{"compound": "AuMnSi2", "space_group": "P21/m, monoclinic", "method": "r²SCAN", "heat of formation [eV atom⁻¹]": -0.04}
{"compound": "Ag3CuTeS", "space_group": "P1", "method": "HSE06+D3", "heat of formation [eV atom⁻¹]": -0.09}
{"compound": "ZrCuO3", "space_group": "P21, monoclinic", "method": "r²SCAN", "heat of formation [eV atom⁻¹]": -2.51}
{"compound": "CuHfF2", "space_group": "P1", "method": "r²SCAN", "heat of formation [eV atom⁻¹]": -2.51}
{"compound": "HfCuY2O6", "space_group": "P21/c, monoclinic", "method": "r²SCAN", "heat of formation [eV atom⁻¹]": -3.21}
{"compound": "SnAlO2", "space_group": "P21/c, monoclinic", "method": "r2SCAN+rVV10", "heat of formation [eV atom⁻¹]": -2.42}
{"compound": "Rh8La3Li", "space_group": "R3m, rhombohedral", "method": "r²SCAN", "heat of formation [eV atom⁻¹]": -0.57}
{"compound": "ZnSbCl7", "space_group": "P-1, triclinic", "method": "r2SCAN+rVV10", "heat of formation [eV atom⁻¹]": -1.08}
{"compound": "LaCuO3", "space_group": "Fd-3m", "method": "r2SCAN+U", "heat of formation [eV atom⁻¹]": -1.61}
{"compound": "Ti4GaSbO12", "space_group": "Fdd2, orthorhombic", "method": "r2SCANh", "heat of formation [eV atom⁻¹]": -2.84}
{"compound": "Ag2SeO3", "space_group": "P21/c, monoclinic", "method": "HSE", "heat of formation [eV atom⁻¹]": -0.49, "measured": "formation enthalpy = -365 kJ/mol"}
{"compound": "VSr5Sb4", "space_group": "P-6m2, hexagonal", "method": "r²SCAN", "heat of formation [eV atom⁻¹]": -0.84}
{"compound": "ZnSiSb2", "space_group": "I-42d, tetragonal", "system": "spin-unpolarized", "method": "r2SCAN+rVV10", "heat of formation [eV atom⁻¹]": 0.00}
{"compound": "CdHg2SeS2", "space_group": "Cmc21, orthorhombic", "method": "r2SCAN+rVV10", "heat of formation [eV atom⁻¹]": -0.38}
{"compound": "La2HfO10As2", "space_group": "Pbcn, orthorhombic", "system": "spin-unpolarized", "method": "r2SCAN+rVV10", "heat of formation [eV atom⁻¹]": -2.87}
{"compound": "NbCuSiSb", "space_group": "Pmmn", "method": "r2SCAN+rVV10", "heat of formation [eV atom⁻¹]": -0.21}
{"compound": "Mn2KF7", "space_group": "Cmce, orthorhombic", "method": "r2SCAN+U", "heat of formation [eV atom⁻¹]": -2.79}
{"compound": "HfScLaO5", "space_group": "C2/m, monoclinic", "method": "r²SCAN", "heat of formation [eV atom⁻¹]": -3.79}
{"compound": "Cr2InAs3", "space_group": "Pmn21", "method": "r2SCAN+rVV10", "heat of formation [eV atom⁻¹]": -0.30}
{"compound": "Bi3GdO6", "space_group": "Pa-3, cubic", "method": "r2SCAN+rVV10", "heat of formation [eV atom⁻¹]": -1.88}
{"compound": "GeV2S5", "space_group": "P-1, triclinic", "method": "r2SCAN+rVV10", "heat of formation [eV atom⁻¹]": -0.85}
{"compound": "FeSeF7", "space_group": "C2/c, monoclinic", "method": "r2SCAN+U+rVV10", "heat of formation [eV atom⁻¹]": -2.08}
{"compound": "NbYF6", "space_group": "P63/mmc, hexagonal", "method": "r²SCAN", "heat of formation [eV atom⁻¹]": -3.64}
{"compound": "SrFeO2", "space_group": "Cmcm", "method": "r²SCAN", "heat of formation [eV atom⁻¹]": -2.18}
{"compound": "Mo4O11", "space_group": "Pc", "method": "r2SCAN+U", "heat of formation [eV atom⁻¹]": -1.91, "measured": "Mo4O11 (phase not stated): formation enthalpy = -2809.3 kJ/mol (298 K)"}
{"compound": "AgNbSiS4", "space_group": "P-1", "method": "r2SCAN+rVV10", "heat of formation [eV atom⁻¹]": -0.82}
{"compound": "MoO", "space_group": "R-3m, rhombohedral", "method": "r²SCAN", "heat of formation [eV atom⁻¹]": -1.24}
{"compound": "LiO2", "space_group": "Pbca", "method": "r²SCAN", "heat of formation [eV atom⁻¹]": -0.95}
{"compound": "GaHfN2", "space_group": "Pm", "method": "r²SCAN", "heat of formation [eV atom⁻¹]": -1.26}
{"compound": "TiBaP2", "space_group": "Cmcm, orthorhombic", "method": "r²SCAN", "heat of formation [eV atom⁻¹]": -1.19}
{"compound": "Sr3PdZn2Sb4", "space_group": "Cm", "system": "no spin", "method": "r²SCAN", "heat of formation [eV atom⁻¹]": -0.85}
{"compound": "ordered Fe2AlGe0.5Si0.5", "space_group": "P1, triclinic", "method": "r²SCAN", "heat of formation [eV atom⁻¹]": -0.14}